Task: estimate the HSE06 result for the rubidium lithium lead chloride RbLiPb2Cl6 in P4/mmm.
Answer: calculated lowest direct bandgap 2.358 eV

Q: What does PBEsol give for 6H-SiC in P63mc (started as P63mc (form 2))?
A: The calculated lowest direct bandgap is 3.016 eV.
As measured, SiC (3C, F-43m) has a smallest direct gap of 6.0 eV (298 K).

Task: estimate the PBE+D3(BJ) result for the titanium platinum sulfide TiPtS4 in P2/m.
Answer: calculated lowest direct bandgap 0.372 eV

Q: What does HSE06@PBE give for w-BN in P63mc (+1.2% uniaxial strain along [1-100])?
A: The calculated lowest direct bandgap is 9.758 eV.
In experiments on BN (hexagonal (layered), P63/mmc), the smallest direct gap is 6.42 eV (film, 300 K, photocurrent excitation spectroscopy).

Task: estimate the HSE06 result for PbCdSSe in R3m.
Answer: calculated lowest direct bandgap 1.504 eV

Q: What does PBEsol give for an ultrathin sheet of ordered GaSe0.75S0.25?
A: The calculated lowest direct bandgap is 2.227 eV.

Q: What does HSE06 give for Pb2ZrTiO6 in P4mm (+1% uniaxial strain along [110])?
A: The calculated lowest direct bandgap is 4.162 eV.

Task: estimate the PBE result for BaSnTi2O6 in P4/mmm.
Answer: calculated lowest direct bandgap 1.549 eV

Q: What does HSE06 give for ordered Ga0.4Al0.6P in R3m?
A: The calculated lowest direct bandgap is 2.966 eV.

Task: estimate the AM05 result for Pb5STe4 in I4/mmm (+2% biaxial strain in the (001) plane).
Answer: calculated lowest direct bandgap 0.570 eV

Task: estimate the PBE+D3(BJ) result for β-N4Si3 (relaxed from P63).
Answer: calculated lowest direct bandgap 4.371 eV
As measured, N4Si3 (Fd-3m) has a band gap of 4.85 eV (powder, soft X-ray emission and absorption).

Task: estimate the WC result for an ultrathin sheet of GeTe.
Answer: calculated lowest direct bandgap 0.765 eV

Q: What does PW91 give for In3AlP2As2 in Cm?
A: The calculated lowest direct bandgap is 0.613 eV.

Task: estimate the HSE06@PBE result for HgS4Se2Zn5 in Cm ((001)-plane biaxial strain: +1.5%).
Answer: calculated lowest direct bandgap 1.822 eV

Q: What does GW (G0W0 from PBE) give for rhombohedral GeSe?
A: The calculated lowest direct bandgap is 0.547 eV.
Experiment gives GeSe (Pnma) a smallest direct gap of 1.15 eV (single crystal, room-temperature absorption).

Q: What does PBE+D3(BJ) give for 2H-Se2W (external pressure of 1.5 GPa)?
A: The calculated lowest direct bandgap is 1.598 eV.
When Se2W (2H, P63/mmc) at ambient pressure is measured, the smallest direct gap is 1.73 eV.

Q: What does PBE give for ScInO3 in P63/mmc (at 6 GPa)?
A: The calculated lowest direct bandgap is 2.645 eV.

Q: What does HSE06@PBE give for CO6Si2 in C222?
A: The calculated lowest direct bandgap is 8.037 eV.

Q: What does PBEsol give for ordered InP0.5As0.5 in Pmn21 (shear strain of +1.5% between the [010] and [001] directions) (remark: doubtful: the gap is so narrow that the bands may be crossed or inverted)?
A: The calculated lowest direct bandgap is 0.085 eV.

Task: estimate the GW (G0W0 from PBE) result for the barium lead tin oxide BaPbSn2O6 in P4/mmm.
Answer: calculated lowest direct bandgap 3.312 eV

Task: estimate the HSE06 result for spinel Hf3N4.
Answer: calculated lowest direct bandgap 2.083 eV
Experiment gives Hf3N4 (cubic (c-Hf3N4), I-43d) a band gap of 1.8 eV.

Task: estimate the LDA result for ZrTi3O8 in C222 (-3% uniaxial strain along [001]).
Answer: calculated lowest direct bandgap 2.212 eV

Task: estimate the r²SCAN result for monoclinic Br6K2Sn (under biaxial strain of -1.5% in the (001) plane, other dimensions fixed).
Answer: calculated lowest direct bandgap 2.177 eV

Q: What does PBE give for the barium cadmium fluoride BaCdF4 in R-3m?
A: The calculated lowest direct bandgap is 4.078 eV.

Q: What does HSE06@PBE give for rock-salt PbSe?
A: The calculated lowest direct bandgap is 0.757 eV.
In the lab, it shows a smallest direct gap of 0.29 eV (rocksalt, 300 K).

Task: estimate the PBEsol result for the strontium hafnium tin oxide Sr3Hf2SnO9 in P-3m1 ((0001)-plane biaxial strain: -1.6%).
Answer: calculated lowest direct bandgap 4.613 eV

Task: estimate the HSE03 result for a sheet of ZrSnS2Se2 (+2% uniaxial strain along a shortest lattice vector).
Answer: calculated lowest direct bandgap 0.985 eV

Q: What does HSE06 give for an ultrathin sheet of HfSSe (using the PtSSe cell parameters)?
A: The calculated lowest direct bandgap is 2.376 eV.

Q: What does r²SCAN give for a sheet of As2SeS2?
A: The calculated lowest direct bandgap is 2.514 eV.

Task: estimate the HSE06@PBE result for the potassium lead tin oxide K2PbSnO3 in C2 ((001)-plane biaxial strain: -1%) (remark: doubtful: the step to a band edge, which was taken from another method's bands, may not hold here).
Answer: calculated lowest direct bandgap 1.889 eV

Task: estimate the HSE06@PBE result for anatase-type O2Sn (-2% strain applied along the [110] axis).
Answer: calculated lowest direct bandgap 3.620 eV
In experiments on unstrained O2Sn (rutile, P42/mnm), the band gap is 3.5 eV.

Q: What does PBE0 give for Bi2NbO14SbY4 in C2/m?
A: The calculated lowest direct bandgap is 3.920 eV.